{"formula": "L10 NiFe", "sg": "P4/mmm", "case": "at 6 GPa", "xc": "MACE-MPA-0 (machine-learned potential)", "remark": "without LO-TO splitting", "top optical phonon [cm⁻¹]": 270}
{"formula": "SrTiO3", "sg": "P4mm, No. 99", "case": "under 20 GPa", "xc": "DFT (PBEsol)", "remark": "without LO-TO splitting", "top optical phonon [cm⁻¹]": 650, "lab value": "SrTiO3 (cubic perovskite, Pm-3m) at ambient pressure: highest zone-centre phonon = 546 cm⁻¹ (earlier experimental reports)"}